Calculated properties

At the PET-OMat-S (machine-learned potential) level, Ni9PdFeMn (P4mm) shows a VRH shear modulus G of 87.00 GPa, an E_VRH of 225.0 GPa, an elastic constant C11 of 248.9 GPa, an elastic constant C12 of 149.6 GPa, an elastic constant C13 of 145.2 GPa and an elastic constant C33 of 252.4 GPa.
According to r2SCAN meta-GGA, Al2InP3 (P3m1) has a VRH shear modulus G of 45.03 GPa, an E_VRH of 114.3 GPa, an elastic constant C11 of 151.3 GPa, an elastic constant C12 of 53.09 GPa and an elastic constant C13 of 42.81 GPa.
When SiC (phase not stated) is measured, the Young's modulus is 450 GPa (approximate). When SiC (α, P63mc) is measured, the shear modulus is 197 GPa. According to MEAM (force field), wurtzite SiC (starting prototype: wurtzite) has a VRH shear modulus G of 145.4 GPa, an E_VRH of 360.2 GPa, an elastic constant C11 of 471.5 GPa, an elastic constant C12 of 219.8 GPa, an elastic constant C13 of 2.05 GPa and an elastic constant C33 of 672.7 GPa.
At the SevenNet-l3i5 (machine-learned potential) level, Ba2CoTaO6 (P4/mmm) shows a VRH shear modulus G of 67.72 GPa, an E_VRH of 170.1 GPa, an elastic constant C11 of 243.8 GPa, an elastic constant C12 of 108.9 GPa, an elastic constant C13 of 75.70 GPa and an elastic constant C33 of 120.4 GPa.
According to MACE-MPA-0+D3(BJ) (machine-learned potential), ZrTi2S6 (P-3m1) has a VRH shear modulus G of 25.29 GPa, an E_VRH of 63.49 GPa, an elastic constant C11 of 154.4 GPa, an elastic constant C12 of 33.38 GPa, an elastic constant C13 of 13.99 GPa and an elastic constant C33 of 40.70 GPa.
As measured, CdTe (F-43m) has a shear modulus of 14.2 GPa, a Young's modulus of 37 GPa (zincblende), a C11 of 53.3 GPa (zinc blende), a C12 of 36.5 GPa (single crystal, 293 K, ultrasonic) and a C44 of 20.4 GPa (cubic). According to revPBE+D3(BJ), zincblende CdTe has a VRH shear modulus G of 12.14 GPa, an E_VRH of 33.32 GPa, an elastic constant C11 of 52.77 GPa, an elastic constant C12 of 38.90 GPa and an elastic constant C44 of 17.65 GPa.
At the EAM (force field) level, Al2Co2Ti (I4/mmm) shows a VRH shear modulus G of 34.45 GPa, an E_VRH of 92.65 GPa, an elastic constant C11 of 172.6 GPa, an elastic constant C12 of 70.19 GPa, an elastic constant C13 of 92.55 GPa and an elastic constant C33 of 93.65 GPa.
According to MACE-MPA-0 (machine-learned potential), Ni9PtFeMn (P4mm) has a VRH shear modulus G of 96.47 GPa, an E_VRH of 249.7 GPa, an elastic constant C11 of 284.4 GPa, an elastic constant C12 of 161.2 GPa, an elastic constant C13 of 159.4 GPa and an elastic constant C33 of 290.0 GPa.
At the GFN1-xTB (tight binding) level, ordered Ge0.2Sn0.8 (R-3m) shows a VRH shear modulus G of 18.31 GPa, an E_VRH of 49.87 GPa, an elastic constant C11 of 86.11 GPa, an elastic constant C12 of 46.40 GPa, an elastic constant C13 of 45.81 GPa and an elastic constant C33 of 91.94 GPa.
At the WC level, ScNiBi (F-43m) (on the lattice of ScNiSb) shows a VRH shear modulus G of 71.22 GPa, an E_VRH of 181.9 GPa, an elastic constant C11 of 242.8 GPa, an elastic constant C12 of 82.55 GPa and an elastic constant C44 of 65.85 GPa.
At the MACE-MPA-0 (machine-learned potential) level, Ge5C3 (P-43m) shows a VRH shear modulus G of 60.07 GPa, an E_VRH of 161.9 GPa, an elastic constant C11 of 233.5 GPa, an elastic constant C12 of 149.7 GPa, an elastic constant C44 of 76.45 GPa and a VRH Poisson's ratio of 0.348.
At the rev-vdW-DF2 level, PdSeS (Pca21) (remark: doubtful) shows a VRH shear modulus G of 20.92 GPa, an E_VRH of 53.79 GPa, a VRH Poisson's ratio of 0.286, a longitudinal acoustic velocity (polycrystalline average) of 3.428 km s⁻¹, a v_t (polycrystal) of 1.878 km s⁻¹ and a Θ_D (elastic) of 228.6 K.
At the PET-OMat-S (machine-learned potential) level, Ni3PdSi4 (Pm) shows a VRH shear modulus G of 61.44 GPa, an E_VRH of 163.2 GPa, a VRH Poisson's ratio of 0.328, a longitudinal acoustic velocity (polycrystalline average) of 6.136 km s⁻¹, a v_t (polycrystal) of 3.106 km s⁻¹ and a Θ_D (elastic) of 442.3 K.
At the MEAM (force field) level, MnFeNi6 (Pmm2) shows a VRH shear modulus G of 74.57 GPa, an E_VRH of 196.3 GPa, a VRH Poisson's ratio of 0.317, a longitudinal acoustic velocity (polycrystalline average) of 5.718 km s⁻¹, a v_t (polycrystal) of 2.962 km s⁻¹ and a Θ_D (elastic) of 439.8 K.
At the SevenNet-0 (machine-learned potential) level, ScIn3O6 (R3) shows a VRH shear modulus G of 56.43 GPa, an E_VRH of 151.0 GPa, an elastic constant C11 of 253.6 GPa, an elastic constant C12 of 139.4 GPa, an elastic constant C13 of 109.6 GPa and an elastic constant C33 of 197.1 GPa.
According to MACE-MPA-0 (machine-learned potential), Al4Cu2NiPt (Pmmm) (remark: doubtful: it relaxed to a cell whose proportions differ from the given one's by over 8%) has a VRH shear modulus G of 43.22 GPa, an E_VRH of 118.0 GPa, a VRH Poisson's ratio of 0.365, a longitudinal acoustic velocity (polycrystalline average) of 5.166 km s⁻¹, a v_t (polycrystal) of 2.379 km s⁻¹ and a Θ_D (elastic) of 336.9 K.
According to WC, ordered Mg0.5Zn0.5O (Pmc21) (cell parameters taken from CdZnO2) has a VRH shear modulus G of 42.05 GPa, an E_VRH of 105.5 GPa, a VRH Poisson's ratio of 0.254, a longitudinal acoustic velocity (polycrystalline average) of 5.877 km s⁻¹ and a v_t (polycrystal) of 3.373 km s⁻¹.
According to MACE-MPA-0 (machine-learned potential), GaCd2CuTe4 (Cm) has a VRH shear modulus G of 14.56 GPa, an E_VRH of 38.71 GPa, a VRH Poisson's ratio of 0.329, a longitudinal acoustic velocity (polycrystalline average) of 3.215 km s⁻¹, a v_t (polycrystal) of 1.622 km s⁻¹ and a Θ_D (elastic) of 169.6 K.
At the MACE-MPA-0 (machine-learned potential) level, Al2YScN4 (Pm) shows a VRH shear modulus G of 59.46 GPa, an E_VRH of 156.1 GPa, a VRH Poisson's ratio of 0.313, a longitudinal acoustic velocity (polycrystalline average) of 7.521 km s⁻¹, a v_t (polycrystal) of 3.926 km s⁻¹ and a Θ_D (elastic) of 554.4 K.
At the PET-OMAD-S (machine-learned potential) level, Hg2HfSe4 (I-4) shows a VRH shear modulus G of 11.04 GPa, an E_VRH of 28.66 GPa, an elastic constant C11 of 34.90 GPa, an elastic constant C12 of 19.54 GPa, an elastic constant C13 of 18.49 GPa and an elastic constant C33 of 30.81 GPa.
According to MACE-MPA-0 (machine-learned potential), TaRu3 (Pm-3m) has a VRH shear modulus G of 117.6 GPa, an E_VRH of 306.4 GPa, an elastic constant C11 of 366.8 GPa, an elastic constant C12 of 205.7 GPa, an elastic constant C44 of 151.5 GPa and a VRH Poisson's ratio of 0.303.
At the PET-MAD-S 1.6 (machine-learned potential) level, Ge3C (P3m1) shows a VRH shear modulus G of 59.38 GPa, an E_VRH of 147.4 GPa, an elastic constant C11 of 164.8 GPa, an elastic constant C12 of 49.14 GPa, an elastic constant C13 of 50.14 GPa and an elastic constant C33 of 236.7 GPa.
When InP (F-43m) is measured, the shear modulus is 34.3 GPa (isotropic average of measured elastic constants), the Young's modulus is 89 GPa, the C11 is 101.1 GPa (zincblende, 300 K), the C12 is 57.6 GPa (cubic ZnS structure) and the C44 is 46 GPa (cubic ZnS structure). According to GGA-PBE, zincblende InP has a VRH shear modulus G of 31.31 GPa, an E_VRH of 79.89 GPa, an elastic constant C11 of 86.73 GPa, an elastic constant C12 of 45.65 GPa and an elastic constant C44 of 41.54 GPa.
According to EAM (force field), Al2CoAg (R3m) has a VRH shear modulus G of 41.77 GPa, an E_VRH of 111.7 GPa, an elastic constant C11 of 185.4 GPa, an elastic constant C12 of 91.50 GPa, an elastic constant C13 of 77.71 GPa and an elastic constant C33 of 168.2 GPa.